Computed values

When Pb substituting for In in a sheet of InGaSSe (1 in 9) is calculated with PBE (remark: doubtful: the moment doesn't fit the electron count, so bands are partly filled on this k-mesh), the computed largest energy gap near the Fermi level is 1.106 eV and the computed electronic gap between occupied and empty levels is 0.000 eV.
When the (100) face of YCuAsP [#129] (7.6 Å film) is calculated with PBEsol, the workfunction is 4.08 eV.
In the lab, Mo0.5W0.5Se2 (monolayer, P63/mmc) shows an optical gap of 1.57 eV (monolayer, 300 K, photoluminescence). We ran HSE06@PBE on WMoSe4 [#59] and found that its computed largest energy gap near the Fermi level is 1.349 eV and its computed electronic gap between occupied and empty levels is 1.349 eV.
We ran PBEsol on the (101) face of tetragonal germania (7.3 Å film) and found that its ionisation energy is 7.32 eV.
In the lab, HfO2 (phase not stated) shows a band gap of 5.9 eV. When HfO2 [P42/nmc] is calculated with AM05, the computed largest energy gap near the Fermi level is 4.558 eV and the computed electronic gap between occupied and empty levels is 4.558 eV.
When AuCu3 (Pm-3m) is measured, the band gap is 0 eV (a metal, no gap). When L12 AuCu3 [Pm-3m] is calculated with PBEsol+D3, the computed E_gap is 0.00 eV.
We ran PBE on the (100) face of Mg4PdZn [#12] (20.1 Å film) and found that its computed E_gap is 0.00 eV.
We ran PBE on the point defect Ca_Ba in BaTaO3 [#221] (1 in 8) and found that its unit cell dimension a is 4.117 angstrom, its average nearest-neighbor distance at the 12-coordinate dopant site is 2.866 angstrom and its relative change in mean atomic volume is -0.926 %.
We ran GFN1-xTB (tight binding) on AlIn3N4 [P-43m] and found that its cell volume per atom is 16.0 Å3/atom.
We ran PET-OMAD-S (machine-learned potential) on the (010) face of Al5PAs3Sb [#8] (8.1 Å film) and found that its E_surf is 0.75 J m⁻².
We ran MACE-MPA-0 (machine-learned potential) on InGaSc2O6 [#8] and found that its cell volume per atom is 12.5 Å3/atom.
When the (100) surface of Li2Mg [Cmcm] (4.9 Å film) is calculated with MEAM (force field), the E_surf is 0.44 J m⁻².